DFT results

| Formula | Symmetry | System | experiment | Functional | V/N [Å3/atom] |
|---|---|---|---|---|---|
| TaNb2VO10 | Pm | under uniaxial strain of -1% in the [010] direction | - | DFT (PBEsol) | 13 |
| Cu2FeH6 | Fm-3m | - | - | DFT (PBE) | 6 |
| Ga4AlAs2Sb3 | R3m | - | - | DFT (PBE) | 28 |
| Pt3In5Al | P3m1 | under uniaxial strain of -0.5% in the [0001] direction | - | DFT (PBEsol) | 21 |
| NiCoSn2 | P6/mmm | - | - | DFT (PBEsol) | 17 |
| zinc-blende InSb | F-43m | - | volume 34.12 Å³/atom (diffraction) | DFT (r2SCAN) | 35 |
| ZrMoN2 | P-6m2 | - | - | MACE-MPA-0 (machine-learned potential) | 11 |
| CsCl-type IrAl | - | - | - | DFT (r2SCAN) | 13 |